Calculated properties

chalcopyrite MgSiAs2 (I-42d), Au substituting for Si, 25% Au by DFT-LDA → calculated widest gap near the Fermi level 0.276 eV, calculated gap between filled and empty levels 0.000 eV [lab value: undoped MgSiAs2 (I-42d): band gap = 1.83 eV]
intermetallic Nb2Au (P4/nmm, tetragonal) by r²SCAN → density of states within about 0.2 eV of the Fermi level 0.773 states/eV per atom
intermetallic La2AgIn3 (P3m1, trigonal), (11-20) face, slab thickness = 9.8 Å by r²SCAN → calculated band gap 0.00 eV
intermetallic V5Al3 (C2/m, monoclinic), point defect W_{V} (next to 4 Al and 8 V), substitution level 1/20 by r²SCAN → density of states within about 0.4 eV of the Fermi level 0.772 states/eV per atom
Zr2Ta4C5Si (Pm, monoclinic) by DFT-LDA → density of states within about 0.4 eV of the Fermi level 0.314 states/eV per atom
Ti3Ta2Ge3 (titanium tantalum germanide) (P63/mcm, hexagonal), point defect Ti_{Ge}⁰, calculated in a cell of 32 atoms by TM → density of states within about 0.4 eV of the Fermi level 0.717 states/eV per atom
Pb3SnS4 (lead tin sulfide) (C2/m, monoclinic), (010) face, slab thickness = 8.3 Å by GGA-PBEsol → surface energy 0.32 J/m2
LaGa3Al (I4mm), neutral La-on-Al antisite, 25-atom cell, from the pure elements by MACE-MPA-0 (machine-learned potential) → formation energy 1.45 eV
GaAl4N5 (gallium aluminum nitride) (Cm, monoclinic), point defect N_{Al}⁰ (site 1 of 4), vs. pure elements, 50 atoms/cell by HSE → formation energy 10.73 eV
Pb3SnTeSSe2 (C2/m) by r²SCAN → volume 29.5 Å³/atom
perovskite SmRhO3 by r²SCAN → magnetic moment 1.00 μB/atom
intermetallic Ca3ZrPd4 (P4/mmm, tetragonal), point defect Nb_{Zr}, substitution level 1/4 by GGA-PBEsol → density of states within about 0.4 eV of the Fermi level 0.510 states/eV per atom
intermetallic PtCu2Al2 (P3m1, trigonal), point defect v_{Al}⁰ (8-fold site), calculated in a cell of 30 atoms by r²SCAN → density of states within about 0.4 eV of the Fermi level 0.330 states/eV per atom
RuPtP (ruthenium platinum phosphide) (F-43m, cubic), (110) face, slab thickness = 11.8 Å by rMGGAC (remark: doubtful) → density of states within about 0.2 eV of the Fermi level 0.469 states/eV per atom
3R-tungsten disulfide by r2SCAN+D3(BJ) → calculated band gap 1.15 eV [lab value: optical gap = 2.07 eV (3R)]
intermetallic Au6CuIn2 (P42/mnm, tetragonal) by PET-OMat-S (machine-learned potential) → volume 18.1 Å³/atom
ScIn3Si4O14 (R-3m, rhombohedral) by GGA-PBEsol → formation energy -2.53 eV/atom
NpS (neptunium monosulfide) (Pm-3m, cubic), point defect v_{Np}⁰, calculated in a cell of 32 atoms by GGA-PBEsol → mean outward shift of the defect site's first shell of neighbours 0.076 Å, largest shift of a host atom 0.174 Å
intermetallic Mg5Sc3 (I4/mmm, tetragonal), (100) face, slab thickness = 12.6 Å by MVS → density of states within about 0.2 eV of the Fermi level 0.879 states/eV per atom
Ca5TaN4F2 (Amm2, orthorhombic), point defect N_{i}⁰, vs. pure elements, 36 atoms/cell by GGA-PBEsol (remark: doubtful: a missing or small moment may come from starting with too little spin, or none) → formation energy -2.51 eV
intermetallic HfPtZn (Cmcm, orthorhombic), (100) face, slab thickness = 6.5 Å by r²SCAN → surface energy 2.01 J/m2
SrY2S3 (strontium yttrium sulfide) (P-3m1, trigonal), (11-20) face, slab thickness = 5.9 Å by HSE → calculated band gap 0.00 eV
stannite Ag2CdSnSe4, point defect Te_{Se}, substitution level 1/20 by GGA-PBEsol → substitution energy 0.33 eV
K2MnGeF6 (R-3, rhombohedral) by r²SCAN → magnetic moment 0.50 μB/atom